Simulation summary

Compound; Symmetry; Case; Theory; Remark; Result; measured
rock-salt ScSe; No. 225; C_Se, sublattice concentration 1/16; r2SCAN+SOC; -; energy of substitution 1.11 eV; -
Hf2Ni4ZnGa; P-3m1; -; HSE06 hybrid DFT; -; calculated bandgap energy 0.00 eV; -
ScZnIn2; Cmcm; (001) surface, 7.4 Å film; HSE06 hybrid DFT; doubtful: it includes the strain energy of another functional's geometry; surface energy γ 0.80 J m⁻²; -
AlBaGa₃; No. 107; -; HSE06 hybrid DFT; doubtful: it includes the strain energy of another functional's geometry; enthalpy of formation -0.44 eV per atom; -
AuGeHf₄N₂; No. 187; (112̄0) surface plane, 4.8 Å thick film; HSE06 hybrid DFT; -; electron work function 3.44 eV; -
NaTaN2; I-42d; (110) surface, 11.3 Å film; DFT (PBEsol); -; surface energy γ 1.95 J m⁻²; -
ordered Sn₀.₂₅Ge₀.₇₅Te; No. 6; Cu_Ge (site 2 of 3), sublattice concentration 1/12; HSE06 hybrid DFT; doubtful: it includes the strain energy of another functional's geometry; energy of substitution 0.00 eV; -
orthorhombic Cl₂Pb; -; -; HSE06 hybrid DFT; -; "a 7.948 Å; length of lattice vector b 4.182 Å; lattice parameter c 10.23 Å; mass per unit volume 5.431 g/cc; ⟨dNN⟩ 2.840 Å; min. internuclear distance 2.826 Å"; a = 7.608, b = 4.525, c = 9.03 Å (diffraction, on the paper's own axes), density 5.899 g/cm³ (273 K)
Mg₃Rh₂Y₃Zn; No. 157; neutral Oᵢ, 27-atom cell, chemical potentials of the pure elements; GAM; doubtful: it includes the strain energy of another functional's geometry; defect formation enthalpy ΔHf -3.18 eV; -
YIr2O6; P-31m; -; r2SCAN meta-GGA; not the ground state; magnetic moment per atom 0.33 μ_B/atom; -
Al₂CoCu; No. 225; neutral V_Co, 32-atom cell, chemical potentials of the pure elements; PET-OMat-S (machine-learned potential); -; defect formation enthalpy ΔHf 0.80 eV; -
Co₅Fe₃; No. 156; (112̄0) surface plane, 6.1 Å thick film; r2SCAN meta-GGA; -; surface energy γ 2.12 J m⁻²; -
AgSe₂Y; No. 113; -; PET-OMat-S (machine-learned potential); -; incompressibility 51 GPa; -
CdMg₃S₆Zn₂; No. 160; neutral V_Zn (site 2 of 2), supercell of 48 atoms; DFT-LDA; doubtful; "cell spin magnetic moment 0.222 μB; max. atomic spin moment ms 0.060 μB"; -
Al₄RhRu₃; No. 139; (100) surface plane, 10.5 Å thick film; r2SCAN meta-GGA; -; surface energy γ 2.46 J m⁻²; -
PdSn₃Sr₂; No. 69; Li_Pd, sublattice concentration 1/4; r2SCAN meta-GGA; -; "a 9.439 Å; length of lattice vector b 9.387 Å; lattice parameter c 16.36 Å; mean dopant-site bond length (CN = 3) 2.653 Å; relative variation of the volume per atom 0.468 %"; -
In2SeS; Imm2; sheet, 1 layer; r2SCAN+D3(BJ); -; "⟨dNN⟩ 2.555 Å; vertical distance between the top and bottom atoms 5.418 Å; a 3.941 Å; length of lattice vector b 6.816 Å"; -
Co₄Ge₆Ti; No. 121; (100) surface plane, 9.1 Å thick film; DFT-LDA; doubtful: it includes the strain energy of another functional's geometry; surface energy γ 2.26 J m⁻²; -
BiCsSTe; No. 160; neutral V_Cs, 28-atom cell, chemical potentials of the pure elements; vdW-DF2; -; defect formation enthalpy ΔHf 3.04 eV; -
ordered Zr₀.₅Ti₀.₅Si₂; No. 2; (010) surface plane, 15.1 Å thick film; rev-vdW-DF2; -; electron work function 4.06 eV; -
Mo₄Ni₃; No. 65; Fe_Mo (15-fold site), sublattice concentration 1/16; HSE06 hybrid DFT; doubtful: the cells may be in different spin or electronic states, so their differences needn't come from the stated change; average DOS within approximately ±0.4 eV of the Fermi level 0.551 states/eV per atom; -
ordered Ba₁.₅Sr₀.₅SH₂; No. 8; -; PET-MAD-S 1.6 (machine-learned potential); -; V/N 24.4 Å^3/atom; -
BaMg2Ag4Zn; R-3m; (11-20) surface, 6.9 Å film; HSE06 hybrid DFT; -; average DOS within approximately ±0.2 eV of the Fermi level 0.430 states/eV per atom; -
As₂Rb₃; No. 15; -; HSE06 hybrid DFT; -; average DOS within approximately ±0.4 eV of the Fermi level 0.757 states/eV per atom; -